Formula; Space group; Case; Functional; Result; lab value
B₃As₃N₈; Pm, monoclinic; -; GGA-PBE; "lattice constant a 7.231 Å; b lattice parameter 2.812 Å; unit-cell edge length c 7.688 Å; calculated density 4.366 g/cm3; ⟨d_NN⟩ 1.655 Å; cell angle beta (conventional cell) 116.1 degrees"; -
TaNbO₄; Cmmm, orthorhombic; P = 9 GPa; GGA-PBEsol; "lattice constant a 6.902 Å; b lattice parameter 6.912 Å; unit-cell edge length c 2.844 Å; calculated density 8.269 g/cm3; ⟨d_NN⟩ 1.987 Å; shortest O–X distance (X in the first shell) 1.976 Å"; -
hexagonal FeGe; P6/mmm; -; GGA-PBEsol; "lattice constant a 4.900 Å; unit-cell edge length c 3.979 Å; calculated density 7.737 g/cm3; ⟨d_NN⟩ 2.443 Å; shortest Fe–X distance (X in the first shell) 2.441 Å; longest center-to-vertex distance in the Fe coordination polyhedron 2.450 Å"; a = 4.995, c = 4.053 Å (hexagonal B35 (CoSn-type) kagome, undistorted 1x1x1, single crystal, 300 K, single-crystal X-ray diffraction)
Gd₃Pt₄Au₇; Pnnm, orthorhombic; -; PBE+U; "lattice constant a 9.190 Å; b lattice parameter 13.96 Å; unit-cell edge length c 4.529 Å"; -
W3MoO12; Pmm2; -; GGA-PBEsol; "lattice constant a 5.303 Å; b lattice parameter 10.60 Å; unit-cell edge length c 3.956 Å; calculated density 6.267 g/cm3; ⟨d_NN⟩ 1.818 Å; shortest O–X distance (X in the first shell) 1.714 Å"; -
Co2Ni2GeSi3; Pm; -2% uniaxial strain along [001]; GGA-PBEsol; "lattice constant a 5.199 Å; b lattice parameter 3.219 Å; unit-cell edge length c 5.672 Å; calculated density 6.861 g/cm3; ⟨d_NN⟩ 2.265 Å; shortest Si–X distance (X in the first shell) 2.237 Å"; -
Fe₃Co₄PtPd₄; Pmm2, orthorhombic; -1.5% (010) biaxial strain; GGA-PBEsol; "lattice constant a 3.653 Å; b lattice parameter 3.778 Å; unit-cell edge length c 10.81 Å; calculated density 11.40 g/cm3; ⟨d_NN⟩ 2.548 Å; shortest Pd–X distance (X in the first shell) 2.510 Å"; -
LaPb₂TaO₆; C2/m, monoclinic; -; GGA-PBEsol; "lattice constant a 10.04 Å; b lattice parameter 5.892 Å; unit-cell edge length c 6.188 Å; calculated density 9.036 g/cm3; ⟨d_NN⟩ 2.128 Å; cell angle beta (conventional cell) 123.5 degrees"; -